crystal; space group; case; theory; remark; result; observed
TlInBi2F8; Cm, no. 8; -; GGA-PBE; -; "minimum distance from F to its nearest neighbors 2.165 Å; maximum first-shell F–neighbour separation r_max 2.477 Å"; -
La2AuCuSe4; Pma2, no. 28; -; MACE-MPA-0 (machine-learned potential); -; formation energy per atom -1.3 eV atom⁻¹; -
TaPtSi; F-43m, no. 216; -; r²SCAN; -; "near-Fermi-level density of states (DOS, window half-width ≈ 0.2 eV) 1.153 states/eV per atom; average vF 2.691 10⁵ m/s"; -
GdScFe4; F-43m, no. 216; -; MACE-MPA-0 (machine-learned potential); not the ground state; bulk modulus B0 106 GPa; -
PtHgIn; P3m1, no. 156; -; WC; -; theoretical band-gap energy 0.0 eV; -
Hg2ZnSe3; C2; -; GGA-PBE; -; formation energy per atom -0.3 eV atom⁻¹; -
LiCu3; I4/mmm, no. 139; -; SevenNet-l3i5 (machine-learned potential); -; V/N 12 Å³/atom; -
FeB-type YNi; -; pressure: 5 GPa; GGA-PBEsol; -; "near-Fermi-level density of states (DOS, window half-width ≈ 0.2 eV) 0.712 states/eV per atom; melting point 1402 K"; YNi (Pnma) at ambient pressure: melting point = 1343 K (polycrystal, time-temperature thermal analysis)